DFT results

With WC, we obtain for LuPd2Si2 (I4/mmm) an average DOS within approximately ±0.2 eV of the Fermi level of 0.497 states/eV per atom.
Calculations on TiHfCN (P4/mmm) (-2.4% (100) biaxial strain) with GGA-PBE yield an average DOS within approximately ±0.2 eV of the Fermi level of 0.295 states/eV per atom, an average band velocity magnitude at E_F of 6.652 10⁵ m/s, a total energy per atom referenced to zero strain of 24.86 meV/atom and a half-trace of the in-plane stress tensor (compression negative) of -15.16 GPa.
Calculations on Sn₃Si₇ (R3m) (+0.75% (0001) biaxial strain) with TPSS yield an average DOS within approximately ±0.2 eV of the Fermi level of 0.044 states/eV per atom.
With WC, we obtain for L10 FePt (P4/mmm) an average DOS within approximately ±0.2 eV of the Fermi level of 0.678 states/eV per atom, an average band velocity magnitude at E_F of 5.011 10⁵ m/s, a spin polarisation near the Fermi level of -41.93 % and a largest atomic spin magnetic moment of 3.012 μB. Experiment gives it an ordered moment of 2.8 μB (for Fe, by neutron diffraction, on a bulk sample).
Calculations on NbMoAs₂ (P6̄m2) (sheared by +2.4% between the [11̄00] and [112̄0] axes) with GGA-PBE yield an average DOS within approximately ±0.2 eV of the Fermi level of 0.702 states/eV per atom.
Calculations on Au₃Cu (Pm3̄m) with r2SCAN+D4 (remark: doubtful) yield an average DOS within approximately ±0.2 eV of the Fermi level of 0.317 states/eV per atom.
Calculations on Mo₂PtNi (Pmmm) with vdW-DF-cx yield an average DOS within approximately ±0.2 eV of the Fermi level of 0.843 states/eV per atom and an average band velocity magnitude at E_F of 3.490 10⁵ m/s.
Calculations on C₃Si₅ (Cmm2) with SCAN yield an average DOS within approximately ±0.2 eV of the Fermi level of 0.339 states/eV per atom.
Calculations on W₂SnS₆ (P3m1) (sheared by +6.75% between the [11̄00] and [112̄0] axes) with LDA yield an average DOS within approximately ±0.2 eV of the Fermi level of 0.153 states/eV per atom, a total energy per atom referenced to zero strain of 18.19 meV/atom and a shear stress τ of 4.729 GPa.
With GGA-PBE, we obtain for In2Bi (P63/mmc) (remark: doubtful) an average DOS within approximately ±0.2 eV of the Fermi level of 0.393 states/eV per atom.
With GGA-PBEsol, we obtain for BeCe₂As₂Te (P6̄m2) (remark: doubtful) an average DOS within approximately ±0.2 eV of the Fermi level of 2.253 states/eV per atom and a spin polarisation near the Fermi level of 97.35 %.
With GGA-PBEsol, we obtain for BaSb₂ (P6/mmm) an average DOS within approximately ±0.2 eV of the Fermi level of 0.549 states/eV per atom and an average band velocity magnitude at E_F of 5.267 10⁵ m/s.
Calculations on rutile TaO2 (P42/mnm) with LDA (VWN) yield an average DOS within approximately ±0.2 eV of the Fermi level of 0.396 states/eV per atom.
Calculations on Li₄In₂SbAs (P4/mmm) with revPBE (remark: doubtful) yield an average DOS within approximately ±0.2 eV of the Fermi level of 0.274 states/eV per atom.
With LAK, we obtain for TiMoSi₄ (Amm2) an average DOS within approximately ±0.2 eV of the Fermi level of 0.515 states/eV per atom.
Calculations on Hf3Zr2C2N3 (Cm) (-1.5% biaxial strain in the (100) plane) with LAK yield an average DOS within approximately ±0.2 eV of the Fermi level of 0.217 states/eV per atom.
With revPBE+D3(BJ), we obtain for AuCuSn₂ (P3̄m1) an average DOS within approximately ±0.2 eV of the Fermi level of 0.319 states/eV per atom and an average band velocity magnitude at E_F of 11.32 10⁵ m/s.
With GGA-PBEsol, we obtain for Ga2BSb3 (P3m1) an average DOS within approximately ±0.2 eV of the Fermi level of 0.046 states/eV per atom, a G_Hill of 37.44 GPa, a Young's modulus (Voigt–Reuss–Hill average) of 93.81 GPa, an elastic stiffness constant C11 of 111.9 GPa, an elastic stiffness constant C12 of 37.40 GPa and an elastic stiffness constant C13 of 32.77 GPa.
Calculations on a sheet of ZrSe2 (on the lattice of VSe2) with WC yield an average DOS within approximately ±0.2 eV of the Fermi level of 0.377 states/eV per atom.
With LAK, we obtain for Ti4CrC5 (R-3m) (-1.5% biaxial strain in the (0001) plane) an average DOS within approximately ±0.2 eV of the Fermi level of 0.240 states/eV per atom, a spin polarisation near the Fermi level of 48.95 % and a largest atomic spin magnetic moment of 2.030 μB.
With GGA-PBEsol, we obtain for CoAgCu₂ (Pmm2) (-1.6% [001] uniaxial strain) an average DOS within approximately ±0.2 eV of the Fermi level of 0.901 states/eV per atom, an average band velocity magnitude at E_F of 2.901 10⁵ m/s, a spin polarisation near the Fermi level of -62.67 %, a largest atomic spin magnetic moment of 1.599 μB and a total energy per atom referenced to zero strain of 1.915 meV/atom.
With GGA-PBEsol, we obtain for LuCuSn (P6₃mc) an average DOS within approximately ±0.2 eV of the Fermi level of 0.153 states/eV per atom.
With WC, we obtain for Sc₄Te₂Se (R3̄m) an average DOS within approximately ±0.2 eV of the Fermi level of 0.984 states/eV per atom.
With GGA-PBEsol, we obtain for TiMo (Cmmm) an average DOS within approximately ±0.2 eV of the Fermi level of 1.139 states/eV per atom, an average band velocity magnitude at E_F of 4.635 10⁵ m/s, a G_Hill of 51.09 GPa, a Young's modulus (Voigt–Reuss–Hill average) of 140.7 GPa, a ν_VRH of 0.377 and a longitudinal sound velocity v_l (polycrystalline) of 5.767 km/s.